Calculated properties

[r²SCAN] Hf2CSe MAX phase(0001) surface, another termination: surface energy = 1.98 J/m2
[r2SCAN+rVV10] InGaTeO6(0001) surface [P312], atoms: as cut: semilocal ionisation energy = 6.44 eV, semilocal electron affinity = 4.18 eV
[r²SCAN] ScHf5As6Se12 [P31m]: calculated band gap = 0.00 eV
[HSE] SrAl2Se4 [Cccm]: calculated least direct gap = 4.14 eV
[r2SCAN+rVV10] Mo5B2As(001) surface [I4/mcm]: surface energy = 2.34 J/m2
[r²SCAN] Eu2NF2 [P4/nmm] (remark: the magnetic order is undecided): magnetic moment = 2.60 μB/atom
[band alignment in G0W0 (on r2SCAN's bands)] TlBiCl6(0001) surface [P312]: ionisation energy by G0W0 = 8.82 eV, electron affinity by G0W0 at the most stable face = 5.42 eV
[our DFT code (PBEsol)] MgO: MgO with 1 B, 1 O and 2 H added, and 2 Mg removed, in charge state −1, structure f7046f: energy from the start = 0.43 eV
[r2SCAN+rVV10] Y2S3 [R-3c]: volume = 25.1 Å³/atom [observed: Y2S3 (P21/m): volume = 23.57 Å³/atom (293 K, diffraction)]
[VASP (PBEsol)] AlAs grown at 900 °C and anion share 0.34 with Be and Te doping concentrations of 10^19.12 and 10^19.1 cm⁻³ (remark: in holes, at the solubility limit): log10 of the doping limit per cm³ = 19.59
[r2SCAN+rVV10] Hf7Rh8Hg3Cd2(001) surface [P4/mmm], another termination: surface energy = 0.65 J/m2
[GGA-PBE] BaPtGe(110) surface [P213]: surface energy = 0.73 J/m2
[r2SCANh] wolframite-type ScTaO4 [P2/c]: calculated least direct gap = 5.60 eV, density = 6.93 g/cm³
[GGA-PBE] F/H-terminated Si surface made up of F-Si-Si-H dimers: strain and crowding energy = 0.13 eV per dimer, ionisation energy = 5.51 eV
[r2SCAN, against HSE06's band edges] KNa2Sb [Fm-3m], H_{i} center: defect's donor level, below the conduction-band bottom = 0.28 eV, interstitial hydrogen's acceptor level above the valence-band top = 1.13 eV, defect's deepest level, from the nearer band edge = 0.28 eV
[r²SCAN] Cu3GeS3Cl [R3m]: magnetic moment = 0.00 μB/atom
[r²SCAN] LiBeSi3N5 [P21]: volume = 9.0 Å³/atom
[r²SCAN] Cu3Zn2S4 [Pm]: formation energy = -0.56 eV/atom
[HSE (33% exact exchange) defect energies in mass action] phosphorus-doped CdTe containing 50 mol% ZnTe, with a dopant concentration of 10^16.8 cm⁻³, after growth in 10^0 bar of hydrogen at 750 °C and anion share 0.15 followed by annealing at 400 °C (remark: in holes, at the solubility limit): log10 of the doping limit per cm³ = 18.66
[r²SCAN] LiSiON [P42/m]: mean surface energy of the equilibrium shape = 0.83 J/m², share of the equilibrium shape on its main form of face = 80 %, flatness of the equilibrium shape = 1, elongation of the equilibrium shape = 2.31, sphericity of the equilibrium shape = 0.78, formation energy of a 5 nm particle = -1.929 eV per atom
[r2SCAN+rVV10] ZrSn2S6(0001) surface [P-31m]: ionization potential = 7.02 eV
[r²SCAN] Cs4CdZnO4 [I222]: magnetic moment = 0.00 μB/atom
[our DFT code (r2SCAN)] ZnTe containing 10^18.8 P atoms/cm³, grown at 1000 °C and anion richness 0.3 (0 = anion-poor, 1 = anion-rich) (remark: in holes, at the solubility limit): log10 of the doping limit per cm³ = 20.36
[r²SCAN] LuCuS2(10-12) surface [P3m1]: surface energy = 0.57 J/m2
[r²SCAN] W2NiB2(112) surface [Immm], spin-unpolarized: surface energy = 3.16 J/m2
[r²SCAN] La2MoO6 [I-42m]: formation energy = -3.10 eV/atom
[r²SCAN] Ni3OsIr2Pt2 [P4mm]: volume = 13.2 Å³/atom
[BEEF-vdW] Sr3Ca3IrPt2 [P-62m]: formation energy = -0.64 eV/atom
[VASP (mBJ)] In2AsP structure under an imposed strain of +2%: radiative coefficient B = 0.422 10⁻¹⁰ cm³/s, log10 of the direct electron Auger coefficient Cn = -29.79 cm⁶/s, height of the lowest X or L valley = 0.876 eV
[GGA-PBEsol] GdPt2 [Fd-3m]: energy to lift an f electron into the empty bands, in the Hubbard-I limit = 7.9 eV
[band-to-band tunnelling in the simulated diode, from HSE06-matched PBE bands] doped AlP layer (d = 0.7 µm, N = 1·10¹⁵ cm⁻³) (remark: an upper limit): log10 of the tunnelling current at breakdown = -20 A/cm²
[r²SCAN] K2Sn2O3 [I213]: density = 4.13 g/cm³, cohesive energy = 3.98 eV/atom [observed: K2Sn2O3 (rhombohedral, R-3m): density = 3.98 g/cm³]